First-principles data

Task: estimate the MACE-MPA-0 (machine-learned potential) result for Ba₂MgAu (space group P3m1, No. 156).
Answer: lowest optical phonon at the zone centre (negative if imaginary) 36.84 cm⁻¹

Q: What does r2SCAN give for NaPS2 (space group R3m)?
A: The calculated smallest direct gap is 1.490 eV.

Q: What does PBEsol give for Pb₂CuAuO₄ (space group P4/mmm, No. 123)?
A: The energy of formation is -0.65 eV/atom.

Experiment gives unstrained Al2Si4O11 (P-1) a volume of 13.02 Å³/atom (diffraction).
Q: What does SevenNet-l3i5+D3(BJ) (machine-learned potential) give for dehydroxylated pyrophyllite (Al₂Si₄O₁₁) (-1.5% [010] uniaxial strain)?
A: The volume is 13.0 Å³/atom.